Compound	Space group	Functional	Remark	Result	expt.
K2CuIn3Se6	C2/c	vdW-DF2	-	lattice parameter a 11.958 Å; b-axis length 11.966 Å; unit-cell parameter c 21.889 Å; lattice parameter β 97.79 °	-
Ir2S3 (iridium(III) sulfide)	Pbcn	r²SCAN	-	lattice parameter a 8.501 Å; unit-cell parameter c 6.166 Å	-
Gd2CuO4 (gadolinium cuprate)	I4/mmm	LDA	-	lattice parameter a 3.811 Å; unit-cell parameter c 11.655 Å	a = 3.89, c = 11.85 Å (tetragonal)
cubic GaV4S8	-	RPBE	-	lattice parameter a 9.851 Å	a = 9.661 Å (diffraction)
Eu2W3O12 (europium(III) tungstate)	C2/c	HSE06+D3	D3 may have made this false	lattice parameter a 7.630 Å; b-axis length 11.338 Å; unit-cell parameter c 11.352 Å; lattice parameter β 109.48 °	-
EuB6 (europium hexaboride)	Pm-3m	vdW-DF-cx	-	lattice parameter a 4.144 Å	a = 4.19 Å (CaB6 type, neutron powder diffraction)
beta-barium orthotitanate	-	GGA-PBE	-	lattice parameter a 6.209 Å; b-axis length 7.728 Å; unit-cell parameter c 11.962 Å; lattice parameter β 117.47 °	-
Ba2In2Se5	Pbca	revPBE	-	lattice parameter a 12.666 Å; b-axis length 14.090 Å; unit-cell parameter c 13.610 Å	a = 12.225, b = 13.657, c = 13.182 Å (diffraction, on the paper's own axes)